Computed values

| formula | space group | method | remark | formation energy [eV per atom] | measured |
|---|---|---|---|---|---|
| SnMnNa₂STe₃ | Cm | DFT (r2SCAN) | - | -0.71 | - |
| GeSi₄C₅ | Cm | PET-OMat-S (machine-learned potential) | - | 0.60 | - |
| Ni2CuIn | I-4m2 | hybrid DFT (HSE06) | doubtful: it includes the strain energy of another functional's geometry | -0.03 | - |
| Sn₃Si₂C₃ | Fmm2 | DFT-PBEsol | - | 0.62 | - |
| Ti₃Ta | I4/mmm | hybrid DFT (HSE06) | doubtful: it includes the strain energy of another functional's geometry | 0.11 | - |
| Bi₂Au₃NaKCs | R3m | DFT-PBEsol | - | -0.31 | - |
| Ti₄C₃O | Cmmm | hybrid DFT (HSE06) | - | -1.49 | - |
| TiVInC | P-3m1 | PET-OMAD-S (machine-learned potential) | - | -0.59 | - |
| AuAgTi₆ | Pm3̄ | hybrid DFT (HSE06) | - | -0.14 | - |
| Al₂Sr₃Se₆ | I4/mmm | WC | doubtful: it includes the strain energy of another functional's geometry | -1.42 | - |
| NbHf₃C₂N₂ | Pmm2 | MACE-MPA-0 (machine-learned potential) | - | -1.34 | - |
| NaIrSSe | R3m | PET-OMAD-S (machine-learned potential) | - | -0.66 | - |
| InAgSeTe | I2₁2₁2₁ | DFT (LDA) | doubtful: it includes the strain energy of another functional's geometry | -0.25 | - |
| strontium thiogallate | I422 | DFT-PBEsol | - | -1.19 | - |
| zirconium germanate | Pmn2₁ | DFT-PBEsol | - | -2.53 | - |
| M'-type yttrium tantalate | - | DFT (r2SCAN) | - | -3.57 | formation enthalpy = -2067 kJ/mol (M' monoclinic, powder, 298 K, oxide melt solution calorimetry with literature oxide enthalpies) |
| V2CuSi | P4/mmm | revTPSS | - | -0.32 | - |
| Ni₂Nb | Fd3̄m | vdW-DF | - | -0.17 | - |
| Hg₂SSe | P3m1 | DFT (r2SCAN) | - | -0.23 | - |
| germanium dichloride | Pnma | r2SCAN+D3(BJ) | - | -0.93 | - |
| SnCd₃S₃Te | R3m | DFT (r2SCAN) | - | -0.59 | - |
| ringwoodite (magnesium orthosilicate) | - | DFT-PBEsol | - | -2.88 | formation enthalpy = -513.3 kcal/mol (spinel, 298 K) |
| Ge₄STe₃ | R3̄m | PET-OMAD-S (machine-learned potential) | - | -0.12 | - |
| Hf2TaNb5S12 | P1 | DFT (r2SCAN) | - | -1.33 | - |